Calculated properties

According to r2SCAN+SOC, trigonal Al2O8Sr3Zr [P-3m1] has a r2SCAN+SOC band gap of 4.15 eV.

At the r2SCAN+SOC level, monoclinic As2InLiSr [C2/m] shows a r2SCAN+SOC band gap of 0.52 eV.

According to r2SCAN+SOC, monoclinic Cl4CuFr [C2/c] has a r2SCAN+SOC band gap of 0.80 eV.

According to r2SCAN+SOC, monoclinic Se4SnSr2 [P2_1/c] has a r2SCAN+SOC band gap of 1.51 eV.

At the r2SCAN+SOC level, monoclinic Bi4GeS7 [Cm] shows a r2SCAN+SOC band gap of 0.33 eV.

At the r2SCAN+SOC level, orthorhombic Bi2Cs2InLi [Ibam] shows a r2SCAN+SOC band gap of 0.06 eV.

According to r2SCAN+SOC, KBi [P21/c] has a r2SCAN+SOC band gap of 0.43 eV.

At the r2SCAN+SOC level, cubic BrK6O5Sb [F-43m] shows a r2SCAN+SOC band gap of 1.58 eV.

At the r2SCAN+SOC level, orthorhombic Au2Cs5IO [Immm] shows a r2SCAN+SOC band gap of 1.15 eV.

According to r2SCAN+SOC, monoclinic O6Sr2VY [C2/m] has a r2SCAN+SOC band gap of 1.93 eV.

According to r2SCAN+SOC, trigonal Ni3P2Se8 [P-3m1] has a r2SCAN+SOC band gap of 0.51 eV.

At the r2SCAN+SOC level, monoclinic AlAuCl6K2 [C2] shows a r2SCAN+SOC band gap of 4.09 eV.

At the r2SCAN+SOC level, orthorhombic INZn2 [Pnma] shows a r2SCAN+SOC band gap of 2.18 eV.

At the r2SCAN+SOC level, Ca2ZnN2 [I4/mmm] shows a r2SCAN+SOC band gap of 1.00 eV. As measured, it has an optical gap of 1.6 eV (roughly, an indirect gap, at 300 K, by diffuse reflectance, on a polycrystal).

According to r2SCAN+SOC, cubic AuBa2O6Y [Fm-3m] has a r2SCAN+SOC band gap of 2.06 eV.

At the r2SCAN+SOC level, tetragonal FTeY [P4/nmm] shows a r2SCAN+SOC band gap of 1.09 eV.

According to r2SCAN+SOC, cubic BaCl2 [Fm-3m] has a r2SCAN+SOC band gap of 6.10 eV.

According to r2SCAN+SOC, rhombohedral Ag2Cl6Sn [R-3] has a r2SCAN+SOC band gap of 2.20 eV.

At the r2SCAN+SOC level, tetragonal FrGa9Rb2 [I-4m2] shows a r2SCAN+SOC band gap of 0.35 eV.

At the r2SCAN+SOC level, orthorhombic Ba2In2O10SSi3 [Pca2_1] shows a r2SCAN+SOC band gap of 3.64 eV. As measured, Ba2In2O10SSi3 (orthorhombic) has a band gap of 4.64 eV.

At the r2SCAN+SOC level, tetragonal AsO8Sc2V [I-4m2] shows a r2SCAN+SOC band gap of 3.55 eV.

At the r2SCAN+SOC level, monoclinic BaS4TlV [P2_1/m] shows a r2SCAN+SOC band gap of 1.75 eV.

At the r2SCAN+SOC level, rhombohedral ordered Hg0.2Cd0.8S [R3m] shows a r2SCAN+SOC band gap of 0.94 eV.

At the r2SCAN+SOC level, triclinic C7H12ClO6P [P-1] shows a r2SCAN+SOC band gap of 4.37 eV.